Computed values

Calculations on HfZrCN (P4/mmm) with DFT-r2SCAN yield a Debye temperature derived from elastic moduli of 634.9 K.

Calculations on NbWAl₆ (P4/mmm) (at 4 GPa) with PET-OMat-S (machine-learned potential) yield a frequency of the lowest Γ-point optical mode (negative values denote imaginary frequencies) of 121.4 cm^-1.

With WC, we obtain for CaBe₂N₂ (P-3m1) a conduction-band effective mass of 0.64 m₀.

Calculations on GaAlNP (Pmm2) (-1% biaxial strain in the (001) plane) with DFT (LDA) yield a strain energy of 1.722 meV atom⁻¹ and a mean in-plane stress (negative in compression) of -1.787 GPa.

With DFT-PBE, we obtain for Al₄PAsSb₂ (P3m1) a harmonic average of the effective mass of holes over crystal directions of 0.253 m₀.

Calculations on Re₂AgGa (P4/mmm) (at 2 GPa) with DFT-PBE yield an average DOS within approximately ±0.2 eV of the Fermi level of 0.861 states/eV per atom and a Fermi velocity averaged over the Fermi surface of 4.412 10⁵ m/s.

With DFT-PBEsol, we obtain for GaInAsSb (C2/m) (at 4 GPa) a first-shell Ga bond distance (max.) of 3.032 angstrom and a volumetric change of -5.284 %.

When unstrained GaAs (F-43m) is measured, the volume is 22.59 Å³/atom (diffraction). With bond-order (force field), we obtain for zinc-blende GaAs (F-43m) (-2% biaxial strain in the (001) plane) a mean atomic volume of 22.2 A^3/atom.

With DFT-PBE, we obtain for rhombohedral perovskite KNbO₃ (+2% uniaxial strain along [0001]) a computed lowest direct bandgap of 3.449 eV.

With DFT-PBE, we obtain for hexagonal CsMgCl₃ (-3.6% biaxial strain in the (0001) plane, other dimensions held) a mean nearest-neighbor separation of 2.725 angstrom, a shortest center-to-vertex distance in the Cs coordination polyhedron of 3.591 angstrom and a first-shell Cs bond distance (max.) of 3.816 angstrom.

With PBE+D3(BJ), we obtain for NbMoN2I2 (P-6m2) a mean atomic volume of 16.9 A^3/atom.

With DFT (LDA), we obtain for ZnSiN2 (R3m) a frequency of the lowest Γ-point optical mode (negative values denote imaginary frequencies) of 163.7 cm^-1.

Calculations on ordered Sc₀.₅Ga₀.₅N (R-3m) with DFT-PBEsol yield a unit-cell parameter a of 3.109 angstrom, a c-axis length of 14.77 angstrom, a D_calc of 5.750 g/cc and a mean nearest-neighbor separation of 2.163 angstrom.

With PET-OMAD-S (machine-learned potential), we obtain for Pb3Ge7 (R3m) (remark: without LO-TO splitting) a maximum zone-center phonon frequency (no LO-TO splitting) of 248 cm^-1.

Calculations on Sc2AlGa3N6 (P2/m) with PET-OMat-S (machine-learned potential) yield an arithmetic mean of the Voigt and Reuss shear moduli of 109.2 GPa, an aggregate Young's modulus Y (VRH) of 275.3 GPa, a Poisson's ratio νH in the Hill approximation of 0.261, a vL (polycrystal) of 7.797 km s⁻¹, an aggregate shear-wave velocity VS of 4.437 km s⁻¹ and a Debye temperature derived from elastic moduli of 676.4 K.

Calculations on Al3As2Sb (Imm2) (+1.6% uniaxial strain along [100]) with DFT-PBEsol yield a strain energy of 1.784 meV atom⁻¹ and a tension-positive uniaxial stress of 1.450 GPa.

With SevenNet-0 (machine-learned potential), we obtain for TaTi₂C₂Si (P-6m2) (+1.6% uniaxial strain along [11-20]) a mean atomic volume of 12.5 A^3/atom.

Calculations on Mn₃Al₄Si₂ (C2) with DFT-PBE yield a ΔEf of -0.30 eV per atom.

Calculations on NbMo₂Se₄ (C2/m) with SevenNet-l3i5 (machine-learned potential) yield an arithmetic mean of the Voigt and Reuss shear moduli of 26.98 GPa, an aggregate Young's modulus Y (VRH) of 71.84 GPa, a Poisson's ratio νH in the Hill approximation of 0.332, a vL (polycrystal) of 3.873 km s⁻¹, an aggregate shear-wave velocity VS of 1.944 km s⁻¹ and a Debye temperature derived from elastic moduli of 239.3 K.

Calculations on Li₂LaBiS₄ (C2/m) with GW (G0W0 from PBEsol) yield a computed lowest direct bandgap of 3.128 eV.

Calculations on IrPtNi₂Si₄ (Pm) (+1.2% biaxial strain in the (100) plane) with MACE-MPA-0 (machine-learned potential) yield a strain energy of 3.235 meV atom⁻¹ and a mean in-plane stress (negative in compression) of 3.149 GPa.

With GW (G0W0 from PBE), we obtain for ordered Sr₀.₅Ca₀.₅F₂ (R-3m) (-1.5% biaxial strain in the (0001) plane) a computed band gap of 10.35 eV.

With DFT-PBE, we obtain for SnSi4Ge5 (I-4m2) (-1.2% biaxial strain in the (001) plane) a mean atomic volume of 23.0 A^3/atom.

Calculations on ordered W₀.₂₅Mo₀.₇₅N (P-3m1) with DFT (LDA) yield a mean atomic volume of 9.7 A^3/atom.

With DFT-PBE, we obtain for SnC (P3m1) a conduction-band effective mass of 0.09 m₀.

With DFT-r2SCAN, we obtain for NiHI (P6₃/mmc) (remark: doubtful) an average DOS within approximately ±0.2 eV of the Fermi level of 0.432 states/eV per atom.

As measured, PbCl2 (Pnma) has a band gap of 4.86 eV (probably a direct gap, at an unstated temperature, from optical spectra, on microcrystals embedded in NaCl). With DFT (LDA), we obtain for PbCl₂ (P6₃mc) a computed band gap of 2.75 eV.

With SCAN, we obtain for Al₄Te₂SeS (P3m1) a conduction-band effective mass of 0.46 m₀.

Calculations on LiZnAuSn (F-43m) (at 1.5 GPa) with DFT (LDA) yield a mean atomic volume of 16.4 A^3/atom.

With MACE-MPA-0 (machine-learned potential), we obtain for Ti4TaC5 (I4/mmm) a bulk modulus B0 of 291 GPa.

Calculations on YAl₃O₆ (R3) with DFT-PBE yield a computed lowest direct bandgap of 4.946 eV.

As measured, Co (bct (tetragonally distorted bcc), I4/mmm) has a = 2.87, c = 2.792 Å (pseudomorphic strained film on Fe(001), up to 15 A thick, quantitative LEED). As measured, Co (hexagonal, P63/mmc) has a density of 8.9 g/cm³ (298 K). Calculations on Co (I4/mmm) with DFT-PBEsol yield a D_calc of 9.275 g/cc, a mean nearest-neighbor separation of 2.397 angstrom, a unit-cell parameter a of 2.842 angstrom, a c-axis length of 2.613 angstrom and a ⟨d⟩ from the Co site to its 10 NNs of 2.440 angstrom.